First-principles data

Calculations on Cu7Cd (space group Fm-3m) (+0.75% uniaxial strain along [001]) with PET-OMat-S (machine-learned potential) yield a V/N of 13.0 Å³/atom. With r²SCAN, we obtain for K2ZrF4Br2 (space group I4/mmm) a V/N of 24.3 Å³/atom. With PBEsol, we obtain for Ni3 O7 P1 (space group #160) (remark: not the ground state; doubtful) a DOS within ~0.4 eV of E_F of 0.647 states/eV per atom. With PBEsol+DMFT, we obtain for Co1 Cu3 Pt2 (space group #47) a maximum dynamically screened moment of a d shell in the paramagnetic state of 1.339 Bohr magnetons, a maximum instantaneous local moment of a d shell of 1.789 Bohr magnetons and a quasiparticle mass renormalization of 2.415. With HSE06, we obtain for Co9 Fe1 Pt2 (space group #156) (remark: doubtful: the cell isn't fully relaxed) an enthalpy of formation of -0.19 eV/atom. With r²SCAN, we obtain for Lu1 N2 V1 (space group #194) a second-order elastic constant C44 of 160.0 GPa, an isotropic Poisson ratio (VRH) of 0.221, an isotropic aggregate V_P of 6.920 km s⁻¹, a v_t (polycrystal) of 4.140 km s⁻¹ and a θ_D from elastic constants of 619.9 K. With PBEsol, we obtain for Bi1 Br6 In1 Li2 (space group #148) a v_t (polycrystal) of 1.348 km s⁻¹ and a θ_D from elastic constants of 141.0 K. With r²SCAN, we obtain for TaNb2W4Ti (space group R-3m) a second-order elastic constant C33 of 316.1 GPa, a second-order elastic constant C44 of 86.80 GPa, an isotropic Poisson ratio (VRH) of 0.358, an isotropic aggregate V_P of 4.798 km s⁻¹, a v_t (polycrystal) of 2.259 km s⁻¹ and a θ_D from elastic constants of 296.8 K. With HSE06, we obtain for Ge6 Hf1 Ni6 (space group #191) (remark: doubtful: it includes the strain energy of another functional's geometry) an enthalpy of formation of -0.37 eV/atom. Calculations on C₆H₈Al₂O₄ (space group #2) (-1% uniaxial strain parallel to [001]) with rMS-RPBEl (remark: doubtful) yield a hole effective mass (harmonic mean over directions) of 1.274 m_e. Calculations on Cu4PtAl5 (space group P4/mmm) with AM05 yield a calculated energy gap of 0.00 eV. Calculations on Ge1 O6 Si2 (space group #21) with r²SCAN yield a calculated energy gap of 5.36 eV. Calculations on B6As5Sb (space group Pm) with v2-sregTM (remark: doubtful) yield a CBM effective mass of 0.30 m_e. Calculations on NiAs-type MgTe (space group P63/mmc) (+2% uniaxial strain along [11-20], other dimensions held) with HSE06 yield a mean distance to the closest neighbouring atom of 2.965 Å, a min. Te–1NN distance of 2.965 Å and a largest Te–ligand distance in the first coordination shell of 2.993 Å. Calculations on As1 Li1 Ni1 (space group #216) with WC yield a DOS within ~0.2 eV of E_F of 0.575 states/eV per atom and an average v_F of 6.436 10⁵ m/s. With PBEsol, we obtain for Au2 Ge1 Se3 (space group #36) a density of 7.689 g/cc, a mean distance to the closest neighbouring atom of 2.404 Å, an a-axis length of 11.66 Å, a lattice constant b of 8.234 Å, a unit-cell parameter c of 6.327 Å and a d_min(Au–any atom) of 2.447 Å. Calculations on CaNi2Sb2O4Se2 (space group I4/mmm) (+2.4% uniaxial strain along [110]) with HSE06 yield a DOS within ~0.4 eV of E_F of 0.275 states/eV per atom. With PBEsol, we obtain for FeGe2 (space group I4/mcm) (-1.5% uniaxial strain along [001]) a V/N of 13.6 Å³/atom. In experiments on Ni1 O6 Ta2 (P42/mnm), the ordered moment is 1.6 μB (for Ni, 1.5 K, neutron powder diffraction). With HSE06, we obtain for Ni1 O6 Ta2 (space group #65) (remark: not the ground state) a maximum spin magnetic moment on a single atom of 1.731 Bohr magnetons. When CdTe (4-coordinated) is measured, the bulk modulus is 42 GPa. With WC, we obtain for wurtzite CdTe a bulk modulus B_0 of 42 GPa. Calculations on Ag2 Al2 S3 Te1 (space group #5) (+1.6% uniaxial strain parallel to [001]) with evGW0@r²SCAN yield a calculated energy gap of 2.90 eV. Calculations on S2 Sc3 Si1 (space group #71) ((001) in-plane biaxial strain of +0.5%) with mBEEF yield a DOS within ~0.2 eV of E_F of 0.292 states/eV per atom. Measurements on Al1 Mn1 Ni2 (alloy, Pm-3m) find a formation enthalpy of -128 kJ/mol, or -0.3317 eV/atom (high-temperature direct reaction calorimetry). With LDA, we obtain for Al1 Mn1 Ni2 (space group #123) an enthalpy of formation of -0.30 eV/atom. Calculations on ZrPtS3Se (space group Pm) with HLE16 yield a CBM effective mass of 0.66 m_e. In the lab, F6 K2 Pt1 (P-3m1) shows a volume of 14.81 Å³/atom (diffraction). With vdW-DF-cx, we obtain for F6 K2 Pt1 (space group #164) a V/N of 15.0 Å³/atom. With PBEsol, we obtain for Ag1 Au2 Pd2 Zn2 (space group #12) a V/N of 15.2 Å³/atom. With r²SCAN, we obtain for Cu7 Ni1 (space group #139) a V/N of 11.3 Å³/atom. When unstrained Br3 La1 (P63/m) is measured, the band gap is 5.9 eV. With HSE12, we obtain for Br3 La1 (space group #148) (using the YBr₃ cell parameters) a calculated min. direct gap of 5.379 eV. With rev-vdW-DF2, we obtain for Pb1 Se2 Zn1 (space group #59) a bulk modulus B_0 of 28 GPa. Calculations on Pt1 S1 Se1 (space group #186) with rev-vdW-DF2 yield an enthalpy of formation of -0.41 eV/atom. Calculations on half-Heusler LiInGe with r²SCAN yield a bulk modulus B_0 of 51 GPa. With r²SCAN, we obtain for D022 VAl₃ a DOS within ~0.2 eV of E_F of 0.209 states/eV per atom, an average v_F of 2.055 10⁵ m/s, a G_VRH of 111.6 GPa, a Hill-averaged Young's modulus of 261.7 GPa, a second-order elastic constant C11 of 247.4 GPa and a second-order elastic constant C12 of 102.0 GPa.